Computed values

4H-SiC / r2SCAN / calculated lowest direct bandgap 3.811 eV; vs experimental value: SiC (cubic, F-43m): smallest direct gap = 6.0 eV (300 K)
Zn<sub>3</sub>CaO<sub>4</sub> (space group P3m1, No. 156) / PBE / calculated lowest direct bandgap 0.831 eV
wurtzite AlN (space group P6<sub>3</sub>mc, No. 186), +2.4% strain along the [11-20] axis, no transverse cell relaxation / GW (G0W0@LDA) / calculated lowest direct bandgap 5.532 eV; vs experimental value: unstrained AlN (P63mc): band gap = 6.02 eV
Al2PAs (space group P-4m2), +1.5% shear strain between [100] and [001] / PBEsol / calculated lowest direct bandgap 1.333 eV
GaAlO3 (space group R32), +2% biaxial strain in the (0001) plane / PBEsol / calculated lowest direct bandgap 3.688 eV; vs experimental value: GaAlO3 (alloy, R-3c): band gap = 6.45 eV (film, XPS energy-loss onset)
YRbOTe (space group Pmm2, No. 25) / HSE06@PBE / calculated lowest direct bandgap 0.861 eV
Zn<sub>4</sub>HgS<sub>5</sub> (space group I-4m2, No. 119) / B3LYP / calculated lowest direct bandgap 2.527 eV
Be<sub>2</sub>Cd<sub>3</sub>S<sub>5</sub> (space group R3m, No. 160) / PBE+SOC / calculated lowest direct bandgap 1.749 eV
PbZnSe2 (space group R3m), on the lattice of PbCdSe2 / HSE06@PBE / calculated lowest direct bandgap 1.501 eV
Mg3Sb2 (space group P-3m1) / PBEsol / calculated lowest direct bandgap 1.130 eV
WMoS2Se2 (space group P3m1) / optB88-vdW / calculated lowest direct bandgap 1.463 eV; vs experimental value: WMoS2Se2 (alloy, P63/mmc): optical gap = 1.74 eV (nanostructure, UV-Vis absorbance)
cubic TaKO<sub>3</sub>, +3% strain along the [110] axis, no transverse cell relaxation / GW (G0W0@PBE) / calculated lowest direct bandgap 3.887 eV; vs experimental value: unstrained TaKO3 (Pm-3m): smallest direct gap = 4.15 eV (295 K, spectroscopic ellipsometry)
AgK<sub>5</sub>Se<sub>3</sub> (space group P-62m, No. 189), +1.5% (0001) biaxial strain / WC / calculated lowest direct bandgap 1.118 eV
BaLiTeF (space group P4/nmm) / r2SCAN / calculated lowest direct bandgap 3.058 eV
wurtzite GaP, +1.2% shear, axes [11-20] and [0001] / HSE06@PBE / calculated lowest direct bandgap 2.025 eV; vs experimental value: GaP (wurtzite, P63mc): band gap = 2.13 eV (nanostructure, 4 K)
ZnSiN<sub>2</sub> (space group R3m, No. 160), under 15 GPa pressure / MS2 / calculated lowest direct bandgap 1.221 eV
Ti<sub>2</sub>SrPbO<sub>6</sub> (space group Amm2, No. 38) / GW (G0W0@PBE) / calculated lowest direct bandgap 4.528 eV
c-BN, -1.5% (111) biaxial strain / B3LYP / calculated lowest direct bandgap 10.71 eV; vs experimental value: BN (hexagonal (layered), P63/mmc): smallest direct gap = 6.42 eV (film, 300 K, photocurrent excitation spectroscopy)
BaGaBO3F2 (space group P63/m) / PBE / calculated lowest direct bandgap 5.661 eV
AlGaN<sub>2</sub> (space group P3m1, No. 156) / HSE06 / calculated lowest direct bandgap 4.131 eV
WTeCrMoS<sub>12</sub> (space group P4, No. 75) / PBEsol (remark: doubtful: the smearing may have much effect on the result) / calculated lowest direct bandgap 0.148 eV
Zr<sub>2</sub>CaPbO<sub>6</sub> (space group P4/mmm, No. 123) / r²SCAN+rVV10 / calculated lowest direct bandgap 3.374 eV
CdAgPO4 (space group Cmcm) / r2SCAN / calculated lowest direct bandgap 2.291 eV
In<sub>2</sub>Sc<sub>2</sub>YN<sub>5</sub> (space group R-3m, No. 166) / PBEsol / calculated lowest direct bandgap 1.766 eV